Calculated properties

Q: What does LDA give for CaCeCuO4 (Aem2)?
A: The formation energy is -2.7 eV/atom.

Task: estimate the PBEsol result for Hf3WO8 (Pmmm).
Answer: formation energy -3.1 eV/atom

Task: estimate the PET-OMAD-S (machine-learned potential) result for Ga3B2P3Sb2 (R3m).
Answer: formation energy 0.0 eV/atom

Q: What does LDA give for MnFe2Ni9 (P4/mmm)?
A: The formation energy is -0.1 eV/atom.

Task: estimate the rev-vdW-DF2 result for MoV3O8 (C2/m) (remark: doubtful: it includes the strain energy of another functional's geometry).
Answer: formation energy -2.4 eV/atom

Q: What does vdW-DF give for CaPbSn2O6 (Amm2)?
A: The formation energy is -1.8 eV/atom.

Task: estimate the PBEsol result for Ba2HgZnO4 (P4/mmm).
Answer: formation energy -1.8 eV/atom

Q: What does PBE give for ZnIn2S4 (I-4)?
A: The formation energy is -0.6 eV/atom.

Task: estimate the PET-MAD-S 1.6 (machine-learned potential) result for SrGa2Al2 (Imm2).
Answer: formation energy -0.4 eV/atom

Task: estimate the SevenNet-0 (machine-learned potential) result for Ba3ZrTi2O9 (Cmm2).
Answer: formation energy -3.2 eV/atom

Q: What does PBEsol give for NbMoIr6 (P-6m2)?
A: The formation energy is -0.5 eV/atom.

Q: What does SevenNet-0 (machine-learned potential) give for CsRb3H2Br2 (I4/mmm)?
A: The formation energy is -1.0 eV/atom.

Q: What does PBE give for PdSn4 (Ccce) (remark: doubtful: it includes the strain energy of another functional's geometry)?
A: The formation energy is -0.2 eV/atom.
In the lab, PdSn4 (Ccce) shows a formation enthalpy of -135 kJ/mol.

Task: estimate the PET-OMAD-S+D3(BJ) (machine-learned potential) result for Cd2AsCl (P3m1).
Answer: formation energy -0.3 eV/atom

Task: estimate the PET-MAD-S 1.6 (machine-learned potential) result for PdPt2Te3 (Cmc21).
Answer: formation energy -0.3 eV/atom

Q: What does PBE give for Ge3Si (P3m1)?
A: The formation energy is 0.0 eV/atom.

Task: estimate the PW91 result for In5NSb4 (R3m).
Answer: formation energy 0.1 eV/atom

Task: estimate the PET-OMAD-S (machine-learned potential) result for GaAlN2 (P2/m).
Answer: formation energy -0.8 eV/atom

Q: What does TPSS give for Co2NiCu (I4/mmm) (remark: doubtful: it includes the strain energy of another functional's geometry)?
A: The formation energy is 0.1 eV/atom.

Q: What does r2SCAN give for ZrSiGe (F222)?
A: The formation energy is -0.5 eV/atom.

Q: What does PBEsol give for LaScTa2O8 (Cm)?
A: The formation energy is -3.2 eV/atom.

Q: What does PET-OMat-S (machine-learned potential) give for MnWAl2 (P4/mmm)?
A: The formation energy is -0.1 eV/atom.

Q: What does r2SCAN give for Ba3Zr3In2C2 (P-4m2)?
A: The formation energy is 0.0 eV/atom.

Task: estimate the LAK result for GaVO4 (gallium orthovanadate) (Cmmm) (remark: doubtful: it includes the strain energy of another functional's geometry).
Answer: formation energy -2.4 eV/atom